triiron silicide (#225) by DFT (LDA) -> net magnetic moment 1.24 μB per atom [experiment: net moment = 1.2 μB/atom (roughly)]
ZnMgO₂ (#156), +2% equibiaxial strain in (0001) by PET-OMAD-S (machine-learned potential) -> energy relative to the unstrained cell 5.159 meV/atom, mean in-plane stress, positive in tension 3.285 GPa